Computed values

At the r2SCAN level, V$_{2}$S$_{5}$ (space group P1) shows a ΔH$_{f}$ of -0.85 eV atom⁻¹. According to r2SCAN+rVV10, Sb2S5 (space group P21/c) has a ΔH$_{f}$ of -0.18 eV atom⁻¹. At the r2SCAN+rVV10 level, K$_{2}$CdSiSe$_{4}$ (space group Pca2$_{1}$) shows a ΔH$_{f}$ of -1.01 eV atom⁻¹. According to rev-vdW-DF2, NaWN2 (space group R-3m) has a ΔH$_{f}$ of -0.51 eV atom⁻¹. Measurements on VO (Fm-3m) find a formation enthalpy of -2.17 eV/atom (298 K). According to r2SCAN, VO (space group Cmcm) has a ΔH$_{f}$ of -2.22 eV atom⁻¹. At the r2SCAN+U level, CoCrB$_{2}$O$_{6}$ (space group C2/c) shows a ΔH$_{f}$ of -2.14 eV atom⁻¹. According to r2SCAN, La3Pd2O6 (space group I4/mmm) has a ΔH$_{f}$ of -2.65 eV atom⁻¹. At the HSE06 level, CsSn2GeSb3 (space group Pnma) shows a ΔH$_{f}$ of -0.17 eV atom⁻¹. According to r2SCAN, BeGaBO$_{4}$ (space group I$\bar{4}$) has a ΔH$_{f}$ of -2.44 eV atom⁻¹. According to r2SCAN+rVV10, GaAlGe$_{2}$Si$_{4}$Te$_{2}$ (space group R3m) has a ΔH$_{f}$ of -0.15 eV atom⁻¹. According to r2SCAN, ScHfN$_{2}$ (space group R$\bar{3}$m) has a ΔH$_{f}$ of -2.12 eV atom⁻¹. According to r2SCAN, Ba$_{2}$CdAs$_{2}$ (space group Pm) has a ΔH$_{f}$ of -1.12 eV atom⁻¹. According to r2SCAN, AgCuIn$_{2}$S$_{4}$ (space group P2$_{1}$) has a ΔH$_{f}$ of -0.60 eV atom⁻¹. At the r2SCAN+U level, Cu$_{2}$TiTa$_{3}$O$_{11}$ (space group Cc) shows a ΔH$_{f}$ of -2.64 eV atom⁻¹. According to r2SCAN, BaS2O6F2 (space group P-3m1) has a ΔH$_{f}$ of -2.09 eV atom⁻¹. According to LDA, Rb$_{2}$BaCu (space group P$\bar{3}$m1) has a ΔH$_{f}$ of 0.00 eV atom⁻¹. At the r2SCAN level, Mg2Ir3Sb (space group P-3m1) shows a ΔH$_{f}$ of -0.36 eV atom⁻¹. At the r2SCAN+rVV10 level, Ba3MgTe2S3 (space group P63/mcm) shows a ΔH$_{f}$ of -1.92 eV atom⁻¹. At the r2SCAN+U level, La$_{2}$FeRhO$_{6}$ (space group P2$_{1}$/c) shows a ΔH$_{f}$ of -2.67 eV atom⁻¹. According to r2SCAN, In$_{6}$Se$_{3}$S$_{4}$ (space group R3) has a ΔH$_{f}$ of -0.61 eV atom⁻¹. Experiment gives BP (F-43m) a formation enthalpy of -29 kcal/mol (cubic, 295 K, from violet phosphorus). At the HSE06 level, zincblende BP (space group F$\bar{4}$3m) shows a ΔH$_{f}$ of -0.49 eV atom⁻¹. According to r2SCAN, Hg2SnSiP4 (space group I-4) has a ΔH$_{f}$ of -0.06 eV atom⁻¹. When Pd16S7 (I-43m) is measured, the formation enthalpy is -579 kJ/mol (give or take 0.016, at 298 K, by high-temperature mixing calorimetry). At the r2SCAN level, Pd$_{16}$S$_{7}$ (space group I$\bar{4}$3m) shows a ΔH$_{f}$ of -0.32 eV atom⁻¹. According to r2SCAN+rVV10, Ba$_{3}$N (space group P6$_{3}$/mcm) has a ΔH$_{f}$ of -0.48 eV atom⁻¹. According to r2SCAN, AgCuF5 (space group C2/c) has a ΔH$_{f}$ of -1.53 eV atom⁻¹. According to r2SCAN+U, Mn5Ti4O18 (space group C2/m) has a ΔH$_{f}$ of -2.45 eV atom⁻¹. At the HSE06+D3 level, GeAsTe (space group Pnna) shows a ΔH$_{f}$ of -0.01 eV atom⁻¹. According to r2SCANh, SrRu$_{2}$Rh$_{2}$B$_{4}$ (space group P$\bar{4}$) has a ΔH$_{f}$ of -0.53 eV atom⁻¹. At the r2SCANh level, LaAsS$_{3}$ (space group P2$_{1}$/m) shows a ΔH$_{f}$ of -1.36 eV atom⁻¹. According to HSE06, KCuO$_{2}$ (space group Pmmm) has a ΔH$_{f}$ of -0.90 eV atom⁻¹. According to r2SCAN, SrSb$_{2}$Te$_{10}$ (space group C222$_{1}$) has a ΔH$_{f}$ of -0.25 eV atom⁻¹. According to r2SCAN, Ta$_{5}$Sb$_{4}$ (space group I4/m) has a ΔH$_{f}$ of -0.21 eV atom⁻¹.